hexagonal Zr₂RuB [P6₃/mmc] by AM05 -> computed band gap 0.00 eV
wurtzite BeO [P6₃mc], at 5 GPa by PBEsol -> change in volume -2.164 %
tetragonal BAlN₂ [P4̄m2] by MS2 -> mean electron effective mass 0.41 m_e
cubic Nb₃Sn by r2SCAN+SOC -> volume 18.7 Å³/atom; vs measured: volume = 18.49 Å³/atom (diffraction)
rutile SnO2 [P42/mnm], started as rutile by PBEsol -> formation energy -1.78 eV/atom; vs measured: formation enthalpy = -577.6 kJ/mol, or -1.995 eV/atom (298 K)
rhombohedral C [R3̄m], +1.2% biaxial strain in the (0001) plane by GFN1-xTB (tight binding) -> volume 8.8 Å³/atom; vs measured: unstrained C (Fd-3m): volume = 5.67 Å³/atom (323 K, diffraction)
γ-TiAl [P4/mmm], at 20 GPa by EAM (force field) -> lowest optical phonon at the zone centre (negative if imaginary) 235.4 cm⁻¹
Os [P63/mmc] by PBEsol+SOC -> density of states within about 0.2 eV of the Fermi level 0.608 states/eV per atom, mean Fermi velocity 7.563 10⁵ m/s
tetragonal GaBP₂ [P4̄m2], at 1.5 GPa by PBEsol -> change in volume -1.240 %
cubic MgCu₂ [Fd3̄m] by PBEsol -> electron-phonon coupling constant λ 0.225, electrons' mean free path at 300 K 19.31 nm
trigonal SrZn₂Sb₂ [P3̄m1], +4.5% biaxial strain in the (0001) plane by r²SCAN -> strain normal to the (0001) plane -3.125 %
6H-SiC, -1.5% uniaxial strain along [0001] by PBE -> mean electron effective mass 0.44 m_e; vs measured: unstrained SiC (6H, P63mc): electron mass = 0.69 m_e
zinc-blende GaSb [F-43m] by PBEsol -> bulk modulus 51 GPa; vs measured: bulk modulus = 57 GPa
orthorhombic CaGa₄ [Fmmm] by PBE -> computed band gap 0.00 eV
tetragonal MgZn₃Se₄ [I4̄2m] by PET-MAD-S 1.6 (machine-learned potential) -> formation energy -1.01 eV/atom
γ-MoC [P-6m2] by r²SCAN -> resistivity from phonons at 300 K (in the basal plane) 7.838 μΩ cm, resistivity from phonons at 300 K (along c) 10.09 μΩ cm, electron-phonon coupling constant λ 0.182, electrons' mean free path at 300 K 22.64 nm; vs measured: MoC (hexagonal): resistivity = 50 μΩ cm; MoC (phase not stated): electron–phonon coupling constant = 0.67
tetragonal TiAlCu₂ [P4mm] by PBEsol -> resistivity times mean free path, ρλ (mean over directions) 10.07 10⁻¹⁶ Ω m², resistivity times mean free path, ρλ (in the basal plane) 10.84 10⁻¹⁶ Ω m², resistivity times mean free path, ρλ (along c) 8.833 10⁻¹⁶ Ω m², Poisson's ratio (Hill average) 0.352, longitudinal speed of sound in a polycrystal 5.660 km/s, transverse speed of sound in a polycrystal 2.702 km/s
monoclinic GaAl₂P₂As [Cm] by PBEsol -> lowest optical phonon at the zone centre (negative if imaginary) 94.41 cm⁻¹, mean electronic relative permittivity 9.573, mean lattice thermal conductivity at 300 K 31.72 W/(m K), mean lattice thermal conductivity at 300 K with a single isotope of each element 32.18 W/(m K), long-wavelength refractive index (mean over directions) 3.094
trigonal BaMg₂P₂ [P3̄m1] by PBE+D3(BJ) -> mean electron effective mass 0.39 m_e
gamma-CuBr [F4̄3m] by LDA -> hole mass (harmonic mean over directions) 0.331 m_e; vs measured: hole mass = 1.4 m_e (weighted average)
rock salt MgS [Fm3̄m] by GW (G0W0 from PBE) -> computed band gap 4.25 eV
B1 NaI by GW (G0W0 from PBE) -> computed band gap 5.64 eV; vs measured: band gap = 5.8 eV
B19 MoPt, +2.25% biaxial strain in the (010) plane, other dimensions held by r²SCAN -> density of states within about 0.2 eV of the Fermi level 0.636 states/eV per atom, mean Fermi velocity 4.220 10⁵ m/s, Drude plasma energy (mean over directions) 5.191 eV, resistivity times mean free path, ρλ (mean over directions) 10.16 10⁻¹⁶ Ω m², energy relative to the unstrained cell 32.35 meV/atom, mean in-plane stress, positive in tension 14.40 GPa
β-cristobalite SiO₂ [I4̄2d], -2% uniaxial strain along [001] by PBE -> hole mass (harmonic mean over directions) 3.226 m_e